DFT results

rhombohedral zinc thioindate [R3m], (0001) in-plane biaxial strain of +1.5% / r2SCAN+D3(BJ) / volume 23.0 Å³/atom [lab value: unstrained ZnIn2S4 (R3m): volume = 22.65 Å³/atom (diffraction)]
Si$_4$GeSn$_3$ [R3m], (0001) in-plane biaxial strain of +2% / r2SCAN+SOC / density of states within about 0.2 eV of the Fermi energy 0.114 states/eV per atom
Si$_3$GeSn$_2$ [I-4m2], (001) in-plane biaxial strain of +2% / PET-OMat-S (machine-learned potential) / Tr(κ$_L$)/3 at 300 K 41.68 W/mK / κ$_{lat}$ ⊥ c at 300 K 47.41 W/mK / isotropic average of the lattice thermal conductivity tensor at 300 K in the absence of isotopic disorder 51.77 W/mK
Na2BrCl [Cmmm] / HSE (remark: doubtful: the cell and its end members may not have kept one structure) / E$_{mix}$ (ref. NaBr and NaCl, both P42/mnm) 1.358 meV atom⁻¹
CaPtGe [Imm2], at 4.5 GPa / GGA-PBEsol / volume 18.5 Å³/atom [lab value: CaPtGe (Pnma) at ambient pressure: volume = 19.59 Å³/atom (diffraction)]
InSn$_3$ [I4/mmm] / GGA-PBEsol / volume 26.2 Å³/atom
MgAl$_2$SiO$_6$ [R-3] / GGA-PBEsol / E$_f$ -2.86 eV atom⁻¹
GaAl$_4$As$_2$Sb$_3$ [I-4m2] / GGA-PBEsol / directionally averaged hole effective mass (harmonic mean) 0.165 m0 / Voigt–Reuss–Hill shear modulus 32.12 GPa / E$_{VRH}$ 81.59 GPa / single-crystal elastic constant C11 108.5 GPa / single-crystal elastic constant C12 25.01 GPa
MgCd$_3$S$_2$Te$_2$ [Pm] / r²SCAN / lowest optical phonon frequency at Γ (imaginary shown as negative) 30.90 cm^-1
ScNbC$_2$ [R-3m], at the lattice parameters of TiNbC$_2$ / AM05 / density of states within about 0.2 eV of the Fermi energy 0.152 states/eV per atom / mean Fermi speed 5.323 10⁵ m/s
Ca$_3$GaO [Pm-3m] / GGA-PBEsol / E$_f$ -1.42 eV atom⁻¹
Zr$_2$PdAl$_3$ [R-3m], uniaxially strained by -1.5% along [1-100] / HSE (remark: without LO-TO splitting) / highest optical phonon frequency at Γ 463 cm^-1
Y$_2$ZrP$_3$ [I4/mmm], (001) in-plane biaxial strain of +0.5% / rev-vdW-DF2 / volume 21.0 Å³/atom
KCuAgBiCl6 [R3] / HSE / calculated band gap 3.68 eV
Cd$_4$ZnS$_4$Se [R3m] / GGA-PBEsol / calculated lowest direct band-gap energy E$_{dir}$ 1.014 eV
TaNi2Cu [P4/mmm] / GGA-PBEsol / density of states within about 0.2 eV of the Fermi energy 1.042 states/eV per atom / mean Fermi speed 2.328 10⁵ m/s / unscreened plasma energy averaged over polarisation directions 4.375 eV / free-carrier plasma energy in the ab plane 4.441 eV / c-axis unscreened plasma energy 4.241 eV / orientationally averaged ρλ figure of merit 8.713 10⁻¹⁶ Ω m²
Cd$_3$Zn$_3$S$_2$Se$_4$ [P3m1] / HISS / calculated band gap 2.16 eV
Ta2Mo2CN [P-3m1] / PET-MAD-S 1.6 (machine-learned potential) / single-crystal elastic constant C44 60.67 GPa / Hill-averaged Poisson ratio 0.370 / polycrystalline longitudinal elastic wave velocity v$_l$ 5.196 km/s / speed of sound (shear waves, polycrystal) 2.361 km/s / Debye temperature from elastic wave velocities 336.3 K
ZrFe$_4$Pd [F-43m] / WC / total magnetic moment per atom 1.36 μB per atom
Sr$_3$Ag$_2$Cd$_2$P$_4$ [P-3m1] / GGA-PBEsol / bulk modulus 62 GPa
wolframite nickel tungsten oxide / r²SCAN (remark: not the ground state) / lowest optical phonon frequency at Γ (imaginary shown as negative) 96.28 cm^-1
Al$_5$PAs$_3$Sb [Imm2] / r²SCAN / unit-cell parameter a 4.058 Å / lattice parameter b 4.059 Å / unit-cell parameter c 28.65 Å / ρ$_{calc}$ 3.607 g cm⁻³ / average nearest-neighbor distance 2.466 Å
CaLaCuGa [F-43m] / vdW-DF-C09 / E$_f$ -0.32 eV atom⁻¹
SiGe8C [R3m] / r²SCAN (remark: without LO-TO splitting) / highest optical phonon frequency at Γ 639 cm^-1
BaEu$_3$Zn$_2$ [P4mm] / GGA-PBEsol / total magnetic moment per atom 3.64 μB per atom
ZrAgCu$_4$ [F-43m] / TPSS (remark: doubtful: it includes the strain energy of another functional's geometry) / E$_f$ -0.16 eV atom⁻¹
Sc4AsP2Te [Cmmm] / GGA-PBEsol / density of states within about 0.2 eV of the Fermi energy 0.257 states/eV per atom
WNi$_2$Pt$_2$ [C2/m] / SCAN (remark: doubtful: it includes the strain energy of another functional's geometry) / E$_f$ -0.28 eV atom⁻¹
RuPtAl2 [P4/mmm] / PET-MAD-S 1.6 (machine-learned potential) / bulk modulus 194 GPa
Zn$_3$CdO$_2$S$_2$ [C2], (001) in-plane biaxial strain of +1% / GGA-PBEsol / lowest optical phonon frequency at Γ (imaginary shown as negative) 77.99 cm^-1
MnNi$_3$Ga$_2$ [P-3m1], under biaxial strain of +1.5% in the (0001) plane, other dimensions fixed / MS-PBEl / density of states within about 0.2 eV of the Fermi energy 0.602 states/eV per atom / degree of spin polarisation around E$_F$ -25.65 % / largest atomic spin magnetic moment 3.771 Bohr magnetons
GaAl$_3$P$_2$Sb$_2$ [R3m], strained +2.4% in shear between [11-20] and [1-100] / PET-MAD-S 1.6 (machine-learned potential) (remark: without LO-TO splitting) / highest optical phonon frequency at Γ 433 cm^-1